DFT results

With optB88-vdW, we obtain for alpha-Sn (remark: without LO-TO splitting) a top optical phonon of 176 cm-1. Measurements on Sn (diamond cubic (alpha-Sn), Fd-3m) find a highest zone-centre phonon of 198 cm⁻¹ (film, 300 K, Raman spectroscopy).
With LDA, we obtain for α-SnO [P4/nmm] (remark: without LO-TO splitting) a top optical phonon of 473 cm-1.